{"compound": "PrRh₂Si₂", "space_group": "I4/mmm, tetragonal", "method": "PBEsol+U+SOC", "density of states within about 0.2 eV of the Fermi level [states/eV per atom]": 0.473, "largest spin moment on one atom [μB]": 1.879, "largest orbital moment on one atom, in size [μB]": 1.390, "experimental value": "ordered moment 2.99 μB (polycrystal, for Pr, neutron diffraction)"}